First-principles data

Heusler MnNi2Sn in Fm-3m
functional: DFT-PBE
magnetic moment per atom: 1.0 Bohr magnetons per atom
expt.: saturation moment per atom = 1.05 μB (L2_1 Heusler)

CdInGaO4 in Imma
functional: DFT-PBE
distance from cadmium to the furthest atom in its first coordination sphere: 2.226 Å

hunchunite (PbAu$_{2}$), biaxial ε$_{∥}$ = +2.4%, (110) plane
functional: EAM (force field)
remark: without LO-TO splitting
highest phonon wavenumber at q = 0 (without LO–TO splitting): 125 1/cm

1T-hafnium disulphide in P$\bar{3}$m1
functional: r²SCAN+rVV10
cell volume per atom: 22 Å3/atom

lead(IV) fluoride (PbF$_{4}$) in I4/mmm, under 2 GPa pressure
functional: PBE+D3(BJ)
remark: doubtful
distance from fluorine to the closest atom in its first coordination shell: 1.982 Å

NiCoMn$_{2}$Ge$_{2}$ in P$\bar{6}$m2, biaxial ε$_{∥}$ = -0.5%, (0001) plane
functional: PET-OMat-S (machine-learned potential)
cell volume per atom: 12 Å3/atom

TaTiSi$_{2}$ in R$\bar{3}$m
functional: DFT-PBE
cell parameter a: 3.608 Å
c-axis lattice parameter: 17.84 Å
density: 7.061 g/cm3
average nearest-neighbor distance: 2.550 Å

SnSiO$_{4}$ in Cmmm, +2.4% (010) biaxial strain, out-of-plane dimension fixed
functional: RPBE
E(ε) − E(0): 22.30 meV atom⁻¹
mean in-plane stress (negative in compression): 13.22 GPa

Pb$_{3}$ScB$_{3}$ in R3m
functional: DFT-PBEsol
ΔE$_{f}$: 0.7 eV/atom

TiHfPb$_{2}$O$_{6}$ in Pmm2
functional: vdW-DF
ΔE$_{f}$: -2.7 eV/atom

InScN$_{2}$ in P4/mmm, ε_[110] = -0.5%, uniaxial
functional: GW (G0W0 from PBE)
calculated direct band gap: 1.248 eV

RuTiZrSr$_{3}$O$_{9}$ in P3m1, uniaxial [0001] strain of -2.4%, laterally clamped
functional: DFT-r2SCAN
magnetic moment per atom: 0.1 Bohr magnetons per atom

TlAgTiMg in F$\bar{4}$3m
functional: DFT (LDA)
DOS at the Fermi level: 0.704 states/eV per atom
average Fermi velocity: 2.650 10⁵ m/s

CaAl2HfO6 in R32
functional: DFT-PBEsol
remark: doubtful: it includes the strain energy of another functional's geometry
ΔE$_{f}$: -3.1 eV/atom

gamma-cuprous iodide, biaxial ε$_{∥}$ = -1.5%, (111) plane
functional: DFT-r2SCAN
hole eff. mass (directional harmonic avg.): 0.526 mₑ
E(ε) − E(0): 3.137 meV atom⁻¹
mean in-plane stress (negative in compression): -1.196 GPa
expt.: unstrained CuI (γ, F-43m): hole mass = 1.4 m_e

Al$_{2}$SiO$_{5}$ in C2/c
functional: optB88-vdW
remark: doubtful: it includes the strain energy of another functional's geometry
ΔE$_{f}$: -3.1 eV/atom
expt.: Al2SiO5 (phase not stated): formation enthalpy = -619.5 kcal/mol (298 K)

PdAu2 in Cmcm
functional: revTPSS
remark: doubtful: it includes the strain energy of another functional's geometry
ΔE$_{f}$: -0.1 eV/atom

cobalt monogermanide (CoGe) in Pm$\bar{3}$m
functional: CHGNet 0.3.0 (machine-learned potential)
cell volume per atom: 12 Å3/atom

Lu2Si3O9 in P63/mcm
functional: DFT (LDA)
cell volume per atom: 13 Å3/atom

Al$_{3}$Ga$_{4}$InSb$_{8}$ in R3m, biaxial ε$_{∥}$ = +1.2%, (10$\bar{1}$0) plane
functional: DFT-PBEsol
E(ε) − E(0): 2.486 meV atom⁻¹
mean in-plane stress (negative in compression): 1.148 GPa

Ag$_{6}$STeBr$_{2}$ in C2, using the Ag$_{6}$STeI$_{2}$ cell parameters
functional: revPBE
calculated direct band gap: 0.532 eV

CdSnTe$_{2}$, free-standing 2D crystal
functional: HSE06@PBE
calculated electronic band gap: 1.5 eV

vanadium(III) oxide chloride (VOCl) in Pmmn, biaxial ε$_{∥}$ = -2.4%, (001) plane
functional: r²SCAN+D3(BJ)
cell parameter a: 3.241 Å
b-axis lattice constant: 3.660 Å
c-axis lattice parameter: 8.052 Å
density: 3.560 g/cm3
average nearest-neighbor distance: 2.076 Å
distance from chlorine to the closest atom in its first coordination shell: 2.356 Å
expt.: VOCl (orthorhombic layered oxyhalide (FeOCl type), Pmmn): a = 3.78, b = 3.3, c = 7.91 Å (on the paper's own axes); unstrained VOCl (Pmmn): density = 3.45 g/cm³ (X-ray density)

HgCd$_{2}$F$_{6}$ in Immm, biaxial ε$_{∥}$ = +1%, (100) plane
functional: DFT (LDA)
cell parameter a: 3.741 Å
b-axis lattice constant: 5.421 Å
c-axis lattice parameter: 11.47 Å
density: 7.698 g/cm3
average nearest-neighbor distance: 2.309 Å
distance from cadmium to the closest atom in its first coordination shell: 2.300 Å

calcium tin oxide (CaSnO$_{3}$) in R$\bar{3}$, ε_[0001] = +1%, uniaxial
functional: rev-vdW-DF2
E(ε) − E(0): 0.577 meV atom⁻¹
σ (uniaxial, tension positive): 1.356 GPa

Mg$_{2}$MnLa in P4/mmm
functional: DFT-PBEsol
density: 4.453 g/cm3
average nearest-neighbor distance: 2.944 Å
cell parameter a: 3.315 Å
c-axis lattice parameter: 8.227 Å
average distance from the Mg site to its 5 nearest neighbors: 2.883 Å

rhombohedral BFO
functional: DFT-PBEsol
cell volume per atom: 12 Å3/atom
expt.: volume = 12.47 Å³/atom (295 K, diffraction)

BaS in Fm-3m, on the lattice of PbS
functional: DFT-PBEsol
Δn (n$_{e}$ − n$_{o}$): 0.000

willemite-II trisilicon tetranitride in I$\bar{4}$3d, uniaxial [001] strain of +2%, laterally clamped
functional: DFT-PBE
calculated electronic band gap: 4.0 eV
expt.: unstrained Si3N4 (amorphous): band gap = 5.0 eV (stoichiometric)

LiCl in P63mc, +4.5% shear strain between [0001] and [11-20]
functional: PBE+D3
wavenumber of the lowest-lying optical phonon at the Brillouin zone centre (negative if imaginary): 72.81 1/cm
mean clamped-ion dielectric constant: 2.500
mean long-wavelength refractive index: 1.581
expt.: unstrained LiCl (Fm-3m): electronic permittivity = 2.7 (table mostly at 300 K); unstrained LiCl (NaCl type, Fm-3m): refractive index = 1.662 (at 589 nm, 291 K)

AlLa$_{5}$O$_{9}$ in P3m1
functional: rSCAN
calculated direct band gap: 3.271 eV

SnCs$_{2}$ClI$_{5}$ in I4mm, under 1 GPa pressure
functional: DFT-PBE
calculated direct band gap: 0.160 eV